{"compound": "ordered Cs0.5Rb1.5PtCl6", "space_group": "P-4m2, no. 115", "method": "GGA-PBE", "G_VRH [GPa]": 5.42, "polycrystalline Young's modulus (Hill) [GPa]": 13.77, "maximum phonon frequency at Γ (simulation cell) [1/cm]": 320.3, "ΔH_mix relative to Cs2PtCl6 (Fm-3m) and Rb2PtCl6 (Fm-3m) [meV per atom]": 1.278, "νH": 0.271, "vL (polycrystal) [km s⁻¹]": 2.179}
{"compound": "ordered Sn0.75Ge0.25S2", "space_group": "I-42m, no. 121", "method": "PET-OMat-S+D3(BJ) (machine-learned potential)", "G_VRH [GPa]": 15.67, "polycrystalline Young's modulus (Hill) [GPa]": 40.25, "maximum phonon frequency at Γ (simulation cell) [1/cm]": 405.7, "ΔH_mix relative to GeS2 (P42/nmc) and SnS2 (P42/nmc) [meV per atom]": 4.480, "νH": 0.285}
{"compound": "ferroelectric lithium tantalate", "method": "MACE-MPA-0 (machine-learned potential)", "G_VRH [GPa]": 83.36, "polycrystalline Young's modulus (Hill) [GPa]": 202.3, "elastic stiffness coefficient c11 [GPa]": 217.6, "elastic stiffness coefficient c12 [GPa]": 48.08, "elastic stiffness coefficient c13 [GPa]": 73.44, "elastic stiffness coefficient c33 [GPa]": 239.8, "experiment": "shear modulus 92.02 GPa (trigonal, 298 K, Hill average of single-crystal elastic constants), Young's modulus 200 GPa (approximate value), C11 233 GPa (298 K), C12 46.43 GPa (296 K, ultrasonic velocities), C13 81.1 GPa (single crystal, 298 K, constant electric field), C33 271 GPa (single crystal)"}
{"compound": "LaY3Al8", "space_group": "P-4m2", "method": "PET-OMAD-S (machine-learned potential)", "G_VRH [GPa]": 49.92, "polycrystalline Young's modulus (Hill) [GPa]": 121.6, "maximum phonon frequency at Γ (simulation cell) [1/cm]": 363.4, "ΔH_mix relative to YAl2 (Fd-3m) and LaAl2 (Fd-3m) [meV per atom]": 15.64, "νH": 0.218, "vL (polycrystal) [km s⁻¹]": 5.709}
{"compound": "Ag2CuSn", "space_group": "Pm", "method": "MACE-MPA-0 (machine-learned potential)", "G_VRH [GPa]": 18.47, "polycrystalline Young's modulus (Hill) [GPa]": 51.13, "νH": 0.384, "vL (polycrystal) [km s⁻¹]": 3.258, "S-wave velocity of the polycrystalline material [km s⁻¹]": 1.412, "Debye temperature from elastic wave velocities [K]": 181.8}
{"compound": "ordered GaAs0.2Sb0.8", "space_group": "I-4, no. 82", "method": "GGA-PBEsol", "G_VRH [GPa]": 32.28, "polycrystalline Young's modulus (Hill) [GPa]": 80.14, "elastic stiffness coefficient c11 [GPa]": 88.38, "elastic stiffness coefficient c12 [GPa]": 31.02, "elastic stiffness coefficient c13 [GPa]": 36.09, "elastic stiffness coefficient c33 [GPa]": 81.74}
{"compound": "SnPt3S8", "space_group": "P-3m1", "method": "PET-OMat-S+D3(BJ) (machine-learned potential)", "G_VRH [GPa]": 39.54, "polycrystalline Young's modulus (Hill) [GPa]": 96.76, "elastic stiffness coefficient c11 [GPa]": 186.5, "elastic stiffness coefficient c12 [GPa]": 53.51, "elastic stiffness coefficient c13 [GPa]": 30.20, "elastic stiffness coefficient c33 [GPa]": 47.43}
{"compound": "Ca6Ge2SO", "space_group": "C2/m, no. 12", "method": "MACE-MPA-0 (machine-learned potential)", "G_VRH [GPa]": 20.88, "polycrystalline Young's modulus (Hill) [GPa]": 54.37, "maximum phonon frequency at Γ (simulation cell) [1/cm]": 304.8, "νH": 0.302, "vL (polycrystal) [km s⁻¹]": 5.040, "S-wave velocity of the polycrystalline material [km s⁻¹]": 2.685}